## VPbO₂ in #166, -2% uniaxial deformation along [11-20]
DFT-r2SCAN results
largest local magnetic moment (spin contribution): 1.587 μB

## NiZrO₃ in #148
DFT-r2SCAN results
largest local magnetic moment (spin contribution): 1.687 μB

## Cu2CoGeSe4 in I-42m, on the lattice of Cu2CoSnSe4
DFT-PBEsol results
largest local magnetic moment (spin contribution): 1.898 μB

## MnCr₂Se₄ in #2
DFT-HSE06 results
largest local magnetic moment (spin contribution): 4.347 μB

## MnCdZnO₃ in #164, with the lattice vectors of MgCdZnO₃
DFT-HSE06 results
largest local magnetic moment (spin contribution): 4.419 μB

## CdMn₂TiO₆ in #146
LAK results
largest local magnetic moment (spin contribution): 4.434 μB

## Mg₂Sc₂MoWO₈ in #12
DFT-r2SCAN results
remark: not the ground state; doubtful: two programs disagree under PBEsol
largest local magnetic moment (spin contribution): 1.582 μB
mixing energy relative to MgScMoO₄ and MgScWO₄ in the Imma structure: -73.40 meV/atom

## CaIrPtO₆ in #149
DFT-HSE06 results
largest local magnetic moment (spin contribution): 1.286 μB

## Ba2OsBiO6 in R-3
rev-vdW-DF2 results
remark: not the ground state
largest local magnetic moment (spin contribution): 1.989 μB

## CeTeH in #194
DFT-r2SCAN results
largest local magnetic moment (spin contribution): 0.936 μB

## CoFBr in P21/m
DFT-r2SCAN results
largest local magnetic moment (spin contribution): 2.610 μB

## LiFeBr4 in I-4
PBEsol+SOC results
largest local magnetic moment (spin contribution): 3.668 μB
largest orbital moment magnitude on any atom: 0.067 μB

## CuCrO₂ (cuprous chromite) in #63, 6 GPa
TASK results
largest local magnetic moment (spin contribution): 2.967 μB
experiment: CuCrO2 (R-3m) at ambient pressure: ordered moment 2.8 μB (single crystal, for Cr, 5 K, neutron diffraction)

## MoCdInF₆ in #149
CAM-B3LYP results
largest local magnetic moment (spin contribution): 2.598 μB

## CuBrCl in #11, with the lattice vectors of AgBrCl
HSE06+D3(BJ) results
largest local magnetic moment (spin contribution): 0.589 μB

## MgVO₃ in #63, biaxially strained by -0.8% in the (100) plane
PBEsol+U results
largest local magnetic moment (spin contribution): 1.034 μB